Simulation summary

## La₂O₂Te (I4/mmm), structure relaxed at the r²SCAN level
QSGW with the vertex results
calculated smallest direct band-gap energy Eg,dir: 3.77 eV

## ZrSiS (P4/nmm)
r2SCAN+D3 results
bulk modulus: 139 GPa
experiment: bulk modulus = 141 GPa (tetragonal PbFCl-type, high-pressure synchrotron XRD)